crystal & symmetry & method & remark & E$_{form}$ [eV/atom] & measured \\
\hline
Pb$_{2}$SrCaSe$_{4}$ & P2/m, No. 10 & HSE & - & -1.40 & - \\
PbBiAsSe$_{5}$ & P$\bar{1}$, No. 2 & GGA-PBEsol & - & -0.19 & - \\
InAlSe$_{2}$ & P4/mmm, No. 123 & PET-OMat-S (machine-learned potential) & - & -0.38 & - \\
BeHg$_{3}$S$_{2}$Te$_{2}$ & R3m, No. 160 & MACE-MPA-0 (machine-learned potential) & - & -0.21 & - \\
C$_{4}$H$_{4}$Cl$_{2}$ & P$\bar{1}$, No. 2 & SevenNet-0 (machine-learned potential) & doubtful: it includes the strain energy of another functional's geometry & -0.10 & - \\
marcasite-type iridium pernitride & - & DFT-LDA & doubtful: it includes the strain energy of another functional's geometry & -0.29 & - \\
V$_{2}$WGe$_{2}$ & P4/mbm, No. 127 & r²SCAN & - & -0.09 & - \\
Cd3PbTe4 & P-43m & WC & - & -0.18 & - \\
CaFeSn$_{2}$ & Cmcm, No. 63 & PET-OMat-S (machine-learned potential) & - & -0.17 & - \\
InB$_{2}$Al$_{2}$P$_{5}$ & C222$_{1}$, No. 20 & SevenNet-0 (machine-learned potential) & - & -0.23 & - \\
In8B2AsPSb8 & C222 & GGA-PBEsol & - & 0.14 & - \\
CuTlTe$_{2}$ & I$\bar{4}$2d, No. 122 & SevenNet-0 (machine-learned potential) & - & -0.15 & CuTlTe2 (phase not stated): formation enthalpy = -72.6 kJ/mol, or -0.188 eV/atom (298 K, EMF) \\
copper germanium sulfide & Imm2, No. 44 & PET-OMat-S (machine-learned potential) & - & -0.33 & Cu2GeS3 (Cc): formation enthalpy = -213.7 kJ/mol (298 K, EMF with Cu4RbCl3I2 solid electrolyte) \\
Al$_{3}$BN$_{2}$Sb$_{2}$ & Pm, No. 6 & r2SCAN+D3(BJ) & - & -0.34 & - \\
manganese(II) telluride & P4$_{2}$/mnm, No. 136 & r²SCAN & not the ground state & -0.52 & MnTe (P63/mmc): formation enthalpy = -26.2 kcal/mol (298 K, vaporisation measurements) \\
HfTiIr2Co2Ga2 & P-4m2 & PET-OMat-S (machine-learned potential) & - & -0.64 & - \\
PbSrAsBr & R3m, No. 160 & r2SCAN+rVV10 & - & -1.39 & - \\
SrSiV$_{2}$O$_{8}$ & P$\bar{3}$m1, No. 164 & GGA-PBEsol & - & -2.70 & - \\
Fe2Pd3Ni & C2/m & MACE-MPA-0 (machine-learned potential) & - & -0.06 & - \\
ZnFe$_{2}$Se$_{4}$ & C2/m, No. 12 & PET-OMat-S (machine-learned potential) & doubtful: it relaxed to a cell whose proportions differ from the given one's by over 8% & -0.22 & - \\
AgCl6Cs2Ir & Fm-3m & GGA-PBEsol & - & -1.17 & - \\
ScMn$_{3}$S$_{4}$ & R$\bar{3}$m, No. 166 & r²SCAN & - & -1.31 & - \\
TiTaCr4 & F-43m & LAK & doubtful: it includes the strain energy of another functional's geometry & 0.28 & - \\
BaLa$_{4}$Y$_{4}$ & I4/mmm, No. 139 & vdW-DF3-opt2 & - & 0.09 & - \\
Cd5SeTe4 & I-4 & GGA-PBEsol & - & -0.41 & - \\
Y$_{2}$P & P4/nmm, No. 129 & GGA-PBEsol & - & -1.00 & - \\
Li5NBr2 & Immm & r²SCAN & - & -1.20 & - \\
Rh$_{4}$Ni$_{2}$Pd$_{3}$ & Immm, No. 71 & MACE-MPA-0 (machine-learned potential) & - & 0.08 & - \\
HfAgF$_{6}$ & Fm$\bar{3}$m, No. 225 & DFT-LDA & doubtful: it includes the strain energy of another functional's geometry & -2.84 & - \\
Co$_{2}$Rh$_{5}$Pt & I4/mmm, No. 139 & DFT-LDA & doubtful: it includes the strain energy of another functional's geometry & 0.05 & - \\
AgNi$_{2}$VS$_{4}$ & P$\bar{4}$2m, No. 111 & WC & doubtful: it includes the strain energy of another functional's geometry & -0.57 & - \\
PtSn$_{2}$V$_{2}$S$_{10}$ & P$\bar{3}$m1, No. 164 & DFT-LDA & doubtful: it includes the strain energy of another functional's geometry & -0.63 & - \\